Calculated properties

K2Na2SeTe (P4mm), Ag substituting for Na, 1 in 8 / DD-RSH-CAM+SOC / theoretical widest gap in the density of states around EF: 3.192 eV / theoretical HOMO-LUMO energy gap ΔEHL: 3.192 eV
NaAgCl6 (P-1), S replacing Cl (3-fold site), sublattice concentration 1/24 / HSE06+D3(BJ) (remark: doubtful: the result may have an error that comes from the set-up or the analysis) / theoretical widest gap in the density of states around EF: 1.687 eV
β-GaS (P63/mmc), Sn substituting for Ga, 1 in 16 / r²SCAN+D3(BJ)-ATM / theoretical widest gap in the density of states around EF: 1.562 eV / theoretical HOMO-LUMO energy gap ΔEHL: 0.000 eV [observed: undoped GaS (P63/mmc): band gap = 2.5 eV]
Sn5S6Se4 (P-3m1) / rVV10 / theoretical widest gap in the density of states around EF: 0.390 eV / theoretical HOMO-LUMO energy gap ΔEHL: 0.390 eV [observed: SnS1.2Se0.8 (alloy, P-3m1): band gap = 1.71 eV (300 K, piezoreflectance)]